Calculated properties

r²SCAN predicts that a Na atom occupying a Ba lattice site in BaMgTe2O7 (Ama2) (1/4 substitution) has a net spin moment of the cell of 1 μB and a largest spin moment on one atom of 0.194 μB.

HSE06 predicts that a (10-10)-oriented CaPd2Sn surface (P63/mmc) (7.9 Å thick film) (remark: doubtful: it includes the strain energy of another functional's geometry) has a surface energy of 1.12 J/m².

HISS gives the (001) surface of WNiSi (Pnma) (6.9 Å film) a computed band gap of 0.00 eV.

r²SCAN gives Sc4In3AlN8 (R3m) an energy of formation of -1.19 eV per atom.

PBEsol gives a Nb atom occupying a Si lattice site in thortveitite-type Sc2Si2O7 (1/8 substitution) a net spin moment of the cell of 1 μB and a largest spin moment on one atom of 0.329 μB.

In experiments on Bi2Se3 (R-3m), the band gap is 0.3 eV (quintuple-layer structure, ARPES). TASK predicts that rhombohedral Bi2Se3 has a computed widest gap near the Fermi level of 1.208 eV and a computed gap between filled and empty levels of 1.208 eV.

PBEsol gives Ti2Ni12AlGa (I4/mmm) an energy of formation of -0.47 eV per atom.

HSE06+D3 gives a nanosheet of SrTl2O2 (R-3m) (number of layers: 1) a cleavage energy of 0.25 J/m².